orthorhombic germanium selenide, under biaxial strain of -2% in the (100) plane by HSE06@PBE -> calculated smallest direct gap 1.155 eV [expt.: unstrained GeSe (Pnma): smallest direct gap = 1.15 eV (single crystal, room-temperature absorption)]
B₂Ga₂N₃P (P3m1, #156) by PBEsol -> calculated smallest direct gap 0.791 eV